Within GGA-PBEsol, orthorhombic PdNiSi2 [Pmc2_1, No. 26] is found to have a volume of 13.2 Å³ per atom.
Within GGA-PBE, rhombohedral AlGaO3 [R3c, No. 161] is found to have a volume of 9.4 Å³ per atom.
vacancy-ordered double perovskite Rb2TiCl6 was studied in PET-OMAD-S (machine-learned potential), where its volume equals 27.0 Å³ per atom. In experiments on it, the volume is 27.13 Å³/atom (diffraction).
Within SevenNet-l3i5 (machine-learned potential), CaCu5-type YNi5 is found to have a volume of 13.6 Å³ per atom. When YNi5 (P6/mmm) is measured, the volume is 13.65 Å³/atom (diffraction).
Within PBE+D3(BJ), orthorhombic ordered Si0.5Ge0.5O2 [C222_1, No. 20] is found to have a volume of 13.8 Å³ per atom.
tetragonal NaLiCu2TiSe4 [P-42m, No. 111] was studied in r²SCAN, where its volume equals 23.6 Å³ per atom.
Within CHGNet 0.3.0 (machine-learned potential), tetragonal ordered Al0.5In0.5P [P-4m2, No. 115] is found to have a volume of 23.0 Å³ per atom.
monoclinic Cd5ZnSe3Te3 [Cm, No. 8] was studied in GGA-PBEsol, where its volume equals 30.1 Å³ per atom.